According to r²SCAN, an AgBiCu15Ga8Al7Te32(011) slab in P1, #1 has a surface formation energy of 0.35 J m-2.
According to r²SCAN, a NaGdSi2N4(110) slab in I-4, #82 (remark: may be polar) has a surface formation energy of 1.94 J m-2.
At the r²SCAN level, Nb2WC3 in P-62m, #189 shows a shear modulus G of 152 GPa and an E of 393 GPa.
According to r²SCAN, a neutral Mg vacancy defect (Vac_Mg) in MgTlAs in P4/nmm, #129 (Mg-rich conditions) has a formation energy of 2.14 eV.
According to r²SCAN, Si3O6S in P21, #4 has a theoretical density of 2.30 g/cm3, an E_hull (compound itself excluded from the hull) of 15 meV per atom and a cohesive energy (E_coh) of 6.10 eV atom⁻¹.
At the r²SCAN level, an ordered Ba0.5Ca0.5Sn(120) slab in Pmn21, #31 shows a surface formation energy of 0.49 J m-2.
At the r²SCAN level, TaVN in P4/nmm shows a B0 of 298 GPa.
According to r²SCAN, a neutral Sc vacancy defect (Vac_Sc) in ScSiS3 in C2/m, #12 has a net moment change per monovacancy (ΔM_vac) of 1 μ_B.
At the r²SCAN level, MnAuS2 in P63/mmc shows a B0 of 72 GPa.
According to r2SCAN+rVV10, Sc3Hg4N2 in P-3m1, #164 has a magnetic moment of 0.00 Bohr magnetons per atom.
At the RPBE level, the (100) surface of CoGa7Sb8 in F-43m shows an E_ads(H) from RPBE of 0.17 eV.
According to the study of doping limits (r2SCAN+rVV10, against HSE06's band edges), CsNdSe2 in P63/mmc, #194 has a p-type doping limit relative to the valence band maximum of -0.18 eV, an EC − EF at the n-type doping limit of -1.05 eV and a max(n-type doping limit below CBM, p-type doping limit above VBM) of -0.18 eV.
According to optB86b-vdW, DyICl2 in C2/m, #12 has an E_form of -2.13 eV atom⁻¹.
In the lab, InN (wurtzite, P63mc) shows a band gap of 0.7 eV (298 K, approximate). According to HSE, 4H-InN has a calculated Eg^dir of 0.59 eV and a calculated band gap with SOC of 0.59 eV.
According to r²SCAN, a Mg2In12Sn10PTe23(101) slab in Imm2, #44 has a surface formation energy of 0.26 J m-2.
At the r2SCAN+U level, CuBe3AlO5 in P63mc, #186 shows a shear modulus G of 116 GPa and an E of 294 GPa.
According to r2SCAN+rVV10, LaC9 in C2/m, #12 has a theoretical density of 3.73 g/cm3, an E_hull (compound itself excluded from the hull) of 29 meV per atom, a cohesive energy (E_coh) of 7.45 eV atom⁻¹ and a DOS(EF) of 0.19 per eV per atom.
According to HSE, BaCu2O2 in I41/amd, #141 has a calculated Eg of 2.58 eV.
According to r²SCAN, an ordered Ni2Ge0.5Si0.5(100) slab in P21/m, #11 (non-spin-polarized) has a surface formation energy of 1.60 J m-2.
According to rev-vdW-DF2, InOBr in Pmmn has a magnetic moment of 0.00 Bohr magnetons per atom.
According to r2SCAN+U, Mn5O8 in P4332, #212 has an E_form of -1.93 eV atom⁻¹.
Experiment gives ZnIn2S4 (hexagonal, P63mc) a band gap of 2.5 eV (powder, 300 K, UV-Vis diffuse reflectance). According to HSE, ZnIn2S4 in P21/m, #11 has a calculated Eg^dir of 2.49 eV.
At the a fit to the RPA's screening (on r2SCAN's bands) level, AlTaN2 in P63/mmc, #194 shows a range-separation parameter μ of 1.51 Å⁻¹.
In the lab, SrCuO2 (Cmcm) shows an optical gap of 1.42 eV (roughly, for light polarised along the Cu–O chains, at 300 K, by optical absorption and photoreflectance, on a single crystal). According to r2SCAN+U+rVV10, SrCuO2 in Cmcm has a calculated Eg^dir of 1.84 eV.